Q: What does DFT (r2SCAN) give for Ba₂WTeO₈ (I4̄, tetragonal)?
A: The volume per atom is 16.9 Å³/atom.

Measurements on unstrained Mn2AlB2 (Cmmm) find a volume of 9.35 Å³/atom (diffraction).
Task: estimate the CHGNet 0.3.0 (machine-learned potential) result for manganese aluminum boride MAB phase (Cmmm, orthorhombic) (-2.4% axial strain in the [100] direction).
Answer: volume per atom 9.2 Å³/atom

Q: What does DFT (r2SCAN) give for Ga₄PAsSb₂ (Pm, monoclinic) (-1.2% axial strain in the [100] direction)?
A: The volume per atom is 24.9 Å³/atom.

In experiments on Se (P21/c) at ambient pressure, the volume is 30.28 Å³/atom (diffraction).
Task: estimate the DFT (PBE) result for selenium (C2/m, monoclinic) (at 3 GPa).
Answer: volume per atom 22.0 Å³/atom

Task: estimate the PBE+U result for double perovskite La₂CoIrO₆.
Answer: volume per atom 12.8 Å³/atom

Q: What does PBE+D3 give for Cu₂CdSnO₄ (C2/m, monoclinic) (-2.4% biaxial strain parallel to (100))?
A: The volume per atom is 14.0 Å³/atom.

Task: estimate the DFT (PBE) result for MgCNi3 (Pm-3m) (-1.6% uniaxial strain along [001]).
Answer: volume per atom 11.1 Å³/atom

Q: What does PET-MAD-S 1.6 (machine-learned potential) give for NbW₆ (Fmmm, orthorhombic)?
A: The volume per atom is 16.2 Å³/atom.

Measurements on Ag (P63/mmc) find a volume of 17.81 Å³/atom (diffraction).
Task: estimate the DFT (PBEsol) result for hcp Ag (P63/mmc).
Answer: volume per atom 16.7 Å³/atom

Task: estimate the DFT (PBEsol) result for Li₃Zn (Fm3̄m, cubic).
Answer: volume per atom 16.1 Å³/atom

Task: estimate the DFT (PBE) result for Pb₂HfGeN₄ (Cm, monoclinic) (+2% axial strain in the [100] direction).
Answer: volume per atom 17.0 Å³/atom

Q: What does rigid-ion Morse (force field) give for ZnScAlO₄ (R3m, rhombohedral) (at 4 GPa)?
A: The volume per atom is 10.5 Å³/atom.

Task: estimate the GFN1-xTB (tight binding) result for Bi₃SbTe₆ (R3m, rhombohedral).
Answer: volume per atom 30.2 Å³/atom

Task: estimate the DFT (r2SCAN) result for ordered Hf₀.₅Ti₀.₅N (P4/mmm, tetragonal) (-0.8% axial strain in the [110] direction).
Answer: volume per atom 10.6 Å³/atom

As measured, AgCl (Fm-3m) has a volume of 21.33 Å³/atom (diffraction).
Task: estimate the DFT (PBEsol) result for silver chloride (P6₃mc, hexagonal).
Answer: volume per atom 25.5 Å³/atom

Measurements on Ni3Sn (Fm-3m) find a volume of 13.37 Å³/atom (diffraction).
Q: What does DFT (r2SCAN) give for D03 Ni₃Sn?
A: The volume per atom is 12.6 Å³/atom.